Computed values

1. NaAlH2 (sodium aluminum hydride) in Cmcm, #63: evGW0@r2SCAN calculated smallest direct gap 1.997 eV
2. CdInPSe in R3m, #160: r2SCAN+SOC volume 27 Å³ per atom
3. CSe2 in C2/c: rVV10 calculated band gap 1.6 eV
4. orthorhombic LaYO3 in Pnma, +2.4% biaxial strain in the (001) plane: PET-OMAD-S (machine-learned potential) volume 16 Å³ per atom
5. CaYZn2Ge2 (calcium yttrium zinc germanide) in P-3m1, #164, fixed CaYCu2Ge2 cell: HSE06 (remark: without LO-TO splitting) highest zone-center phonon frequency 245 cm⁻¹
6. IrCu2Al intermetallic in F-43m, #216: BEEF-vdW density of states within about 0.2 eV of the Fermi level 0.361 states/eV per atom, mean Fermi velocity 7.161 10⁵ m/s, Drude plasma energy (mean over directions) 6.394 eV, resistivity times mean free path, ρλ (mean over directions) 9.522 10⁻¹⁶ Ω m²
7. Cd2HgSe3 (cadmium mercury selenide) in P3m1, #156: r2SCAN density 6.303 g/cm³, mean distance to the nearest neighbour 2.660 Å, lattice constant a 4.352 Å, lattice constant c 10.64 Å, mean distance from the Se site to its 4 nearest neighbours 2.663 Å
8. Y4ZrNbZn6 intermetallic in C2/m, #12: PBEsol volume 20 Å³ per atom
9. Zr3CuAu2Ga3Sn3 in P-1, #2: MACE-MPA-0 (machine-learned potential) bulk modulus 102 GPa
10. Cs2CdH4 (cesium cadmium hydride) in I4/mmm, #139: PBEsol lowest optical phonon at the zone centre (negative if imaginary) 37.94 cm⁻¹, mean electronic relative permittivity 4.880, long-wavelength refractive index (mean over directions) 2.209, birefringence (extraordinary less ordinary index) -0.231
11. L21 MnPd2In: r2SCAN-L formation energy -0.4 eV per atom
12. ZrTe2 (zirconium telluride) in R-3m, #166: r2SCAN+D3(BJ) density 6.111 g/cm³, mean distance to the nearest neighbour 2.902 Å, lattice constant a 3.983 Å, lattice constant c 41.11 Å, mean distance from the Te site to its 3 nearest neighbours 2.903 Å [observed: ZrTe2 (P-3m1): density = 6.38 g/cm³]
13. HgSb2Se2Cl2 in C2/m, #12, under biaxial strain of +1.6% in the (001) plane: PBEsol energy relative to the unstrained cell 1.906 meV/atom, mean in-plane stress, positive in tension 0.677 GPa
14. TiRhCuPb intermetallic in F-43m, #216: PBEsol+DMFT largest lasting moment of a d shell in the paramagnet 0.121 μB, largest instantaneous moment of a d shell 1.620 μB, mass enhancement of the quasiparticles 1.168
15. ScVO4 (scandium vanadium oxide) in C2/m, #12: r2SCAN mean distance from the Sc site to its 6 nearest neighbours 2.090 Å
16. Li2PbBr4 (lithium lead bromide) in C2/m, #12: AM05 hole mass (harmonic mean over directions) 1.054 m_e
17. alpha-SnSe: BEEF-vdW volume 30 Å³ per atom [observed: SnSe (Fm-3m): volume = 27.27 Å³/atom (diffraction)]
18. delafossite CuScO2 in R-3m, #166: PBEsol+SOC net magnetic moment 0.3 μB per atom
19. LaPtAu2 intermetallic in I4/mmm, #139: HSE06 calculated band gap 0.0 eV
20. WAs2 (tungsten arsenide) in P6422, #181: HISS volume 16 Å³ per atom
21. RhSc3S6 (rhodium scandium sulfide) in R-3, #148: HSE06 calculated band gap 1.5 eV
22. SnSi5C2 in Amm2, #38: LDA density of states within about 0.2 eV of the Fermi level 0.230 states/eV per atom
23. ScTeBr in C2/m: MACE-MPA-0+D3(BJ) (machine-learned potential) lowest optical phonon at the zone centre (negative if imaginary) 41.78 cm⁻¹
24. CsSbO2 in C2/c, #15: SevenNet-l3i5+D3(BJ) (machine-learned potential) (remark: doubtful: it relaxed to a cell whose proportions differ from the given one's by over 8%) volume 24 Å³ per atom
25. AuCuGa2Te3Se in Cm, #8: HSE06 formation energy -0.4 eV per atom
26. FeV in Pm-3m, -2% biaxial strain in the (001) plane: LDA (remark: doubtful) energy relative to the unstrained cell 4.238 meV/atom
27. HfTiB4 (hafnium titanium boride) in P6/mmm, #191: PBEsol formation energy -1.1 eV per atom
28. Ca3AsClBr2 in P4/mmm, #123: TM formation energy -2.0 eV per atom
29. SnPb3Se3Te in R3m, #160: MACE-MPA-0 (machine-learned potential) lowest optical phonon at the zone centre (negative if imaginary) 34.88 cm⁻¹
30. Be3Zn2Se2Te3 in R3m: LDA+U hole mass (harmonic mean over directions) 0.336 m_e
31. Cd8S6SeTe in R3m, #160, +1% axial strain in the [0001] direction: r2SCAN50 calculated band gap 2.7 eV
32. Ti6Ni4InGa intermetallic in I4/mmm, #139: LDA (remark: doubtful: it includes the strain energy of another functional's geometry) formation energy -0.4 eV per atom